DFT results

We ran GLLB-SC on ordered Hf0.5Zr0.5O2 (Pmmn, No. 59) (under 8 GPa pressure) and found that its calculated minimum direct band gap is 7.375 eV.
When laitakarite (Bi4Se3) (-0.8% (0001) biaxial strain) is calculated with PBE+D3(BJ), the E(ε) − E(0) is 0.889 meV/atom and the average in-plane stress (tensile positive) is -0.589 GPa.
When Ni2Ru2GeSi (P-6m2, No. 187) is calculated with TPSS, the density of states within about 0.2 eV of the Fermi energy is 0.759 states/eV per atom.
Measurements on Lu2Si2O7 (C2/m) find an optical gap of 7.15 eV (10 K, exciton peak in synchrotron VUV luminescence excitation). We ran PBE+U on C-type lutetium disilicate and found that its calculated minimum direct band gap is 4.888 eV.
We ran DFT (r2SCAN) on MoTi5C6 (C2/m, No. 12) and found that its mean atomic volume is 10.1 A^3/atom.
When Al4Te2SeS (P3m1) is calculated with DFT-LDA, the calculated VBM–CBM gap is 0.80 eV.
In experiments on SiC (R3m), the volume is 10.35 Å³/atom (diffraction). When SiC (carborundum) (Imm2, No. 44) is calculated with DFT (PBE), the mean atomic volume is 11.0 A^3/atom.
When CoRhRuTa (Pmmm, No. 47) (under 5 GPa pressure) is calculated with PET-OMat-S (machine-learned potential), the mean atomic volume is 13.6 A^3/atom.
When Zr2PbBaO6 (Pmm2, No. 25) (+1.5% (001) biaxial strain) is calculated with DFT-LDA, the cell parameter a is 4.191 angstrom, the b-axis length is 8.374 angstrom, the c lattice constant is 4.122 angstrom, the density ρ is 7.150 g/cm3, the average distance from each atom to its closest neighbor is 2.180 angstrom and the minimum first-shell distance around O is 2.004 angstrom.
We ran MS2 on AlInAsSb (P3m1, No. 156) (remark: doubtful: it includes the strain energy of another functional's geometry) and found that its E_f is -0.24 eV atom⁻¹.
We ran mBJ on ordered Ge1.5Si1.5N4 (Pm, No. 6) (under +1.5% shear between [100] and [010]) and found that its calculated VBM–CBM gap is 4.45 eV.
When ZnRuP2 (R3m) is calculated with PET-MAD-S 1.6 (machine-learned potential) (remark: without LO-TO splitting), the highest optical phonon frequency at Γ is 428 cm⁻¹.